Computed values

Compound; Symmetry; System; Functional; Remark; Result; lab value
Rb₂Cd₂OSe₂; #12; P_Se, 1/8 substitution; GW (G0W0 from r2SCAN); -; calculated widest gap in the density of states around EF 0.999 eV; -
YRhBC; P4/nmm; neutral Rh vacancy, 32-atom cell, from the pure elements; DFT (PBEsol); -; energy of formation 1.13 eV; -
SrNi₂Sb₂ (100); #129; film thickness 4.5 Å; DFT (PBEsol); -; workfunction 3.81 eV; -
MgAg₂Al₂; #2; -; r2SCAN meta-GGA; -; D(E) averaged from about 0.4 eV below to about 0.4 eV above EF 0.263 states/eV per atom; -
VPd₇ (100); #139; film thickness 7.7 Å; r2SCAN meta-GGA; -; D(E) averaged from about 0.2 eV below to about 0.2 eV above EF 0.794 states/eV per atom; -
MgTb; #221; -; HSEsol; doubtful: the cells may be in different spin or electronic states, so their differences needn't come from the stated change; "D(E) averaged from about 0.4 eV below to about 0.4 eV above EF 1.730 states/eV per atom; spin polarization P close to the Fermi level -67.91 %; largest atomic spin magnetic moment 6.564 μB"; ordered moment 7.34 μB (for Tb, 4.2 K, neutron diffraction)
Cu₂AlTeSe₂; #8; P_Te, 1/6 substitution; HSE06 hybrid DFT; -; D(E) averaged from about 0.4 eV below to about 0.4 eV above EF 0.464 states/eV per atom; -
ordered Ta₀.₅Nb₀.₅; #227; Ti_Nb, 1/16 substitution; r2SCAN meta-GGA; -; "unit-cell parameter a 6.606 angstrom; mean distance between the dopant and its 8 nearest neighbours 2.870 angstrom; change in cell volume per atom -0.234 %"; -
Mg₂Zr₂Zn (101); #139; film thickness 9.3 Å; DFT (PBEsol); -; surface energy 1.67 J m⁻²; -
HfZr₂SiC₄; #156; Lu_Zr (site 2 of 2), Lu doping level: 12.5%; HSE06 hybrid DFT; -; "calculated widest gap in the density of states around EF 1.361 eV; calculated occupied-unoccupied gap 0.000 eV"; -
Sc₆MnAs₂; -; (101̄0)-oriented slab, thickness t ≈ 12 Å (ordered-cell indices), Ti substitution at the outermost Sc sites; DFT (PBEsol); -; calculated Eg 0.00 eV; -
thortveitite-type manganese pyrophosphate; -; -; optB86b-vdW; not the ground state; largest atomic spin magnetic moment 4.507 μB; -
Y₂AuCuSi₂ (112̄0); #187; film thickness 8.3 Å; r2SCAN meta-GGA; -; workfunction 3.85 eV; -
PdWP2; P63/mmc; -; r2SCAN+SOC; -; D(E) averaged from about 0.4 eV below to about 0.4 eV above EF 0.264 states/eV per atom; -
rock-salt InSe; Fm-3m; -; DFT (PBEsol); -; compression modulus 60 GPa; bulk modulus 51.2 GPa (rock-salt, high-pressure phase, equation of state extrapolated to zero pressure, powder XRD)
ScMoO2; R-3m; (11-20) surface, 7.6 Å film; vdW-DF-cx; -; workfunction 2.00 eV; -